Calculated properties

monoclinic In6PAs2Sb3 (space group #8), +1% (100) biaxial strain
functional: MACE-MPA-0 (machine-learned potential)
cell volume per atom: 27.3 Å³/atom

monoclinic cesium iron gallium sulfide (Cs2FeGaS4) (space group #5), +3% biaxial strain parallel to (001), zero out-of-plane strain
functional: LDA
electron effective mass m*: 3.48 m₀

tetragonal potassium lanthanum hafnium oxide (KLaHfO4) (space group #129)
functional: MACE-MPA-0 (machine-learned potential)
bulk modulus K: 78 GPa

orthorhombic Ir2NiCuAl4 intermetallic (space group #65)
functional: r²SCAN
remark: doubtful: it includes the strain energy of another functional's geometry
formation enthalpy: -0.76 eV per atom

MgZnCo2F10 (space group C2)
functional: optB88-vdW
cell volume per atom: 12.3 Å³/atom

rhombohedral lead tin titanium oxide (Pb2SnTiO6) (space group #160), -2% (0001) biaxial strain
functional: PBE
remark: without LO-TO splitting
maximum zone-center phonon frequency (no LO-TO splitting): 772 cm^-1

orthorhombic barium lead tin oxide (BaPbSn2O6) (space group #38)
functional: PBE
remark: without LO-TO splitting
maximum zone-center phonon frequency (no LO-TO splitting): 651 cm^-1

ordered W0.5Mo0.5Te2, two-dimensional crystal
functional: PBE+U
remark: without LO-TO splitting
maximum zone-center phonon frequency (no LO-TO splitting): 276 cm^-1

rhombohedral CrNbCSi (space group #160), -2% (0001) biaxial strain
functional: PET-OMat-S (machine-learned potential)
cell volume per atom: 12.4 Å³/atom

tetragonal Co2NI (space group #115)
functional: r²SCAN
remark: doubtful: it includes the strain energy of another functional's geometry
formation enthalpy: 0.57 eV per atom

trigonal platinum sulfide (PtS2) (space group #164)
functional: LDA
cell volume per atom: 16.5 Å³/atom
experiment: volume 18.26 Å³/atom (diffraction)

zinc-blende ScN
functional: PBE
remark: without LO-TO splitting
maximum zone-center phonon frequency (no LO-TO splitting): 486 cm^-1
experiment: ScN (Fm-3m): highest zone-centre phonon 340.7 cm⁻¹ (film, spectroscopic ellipsometry)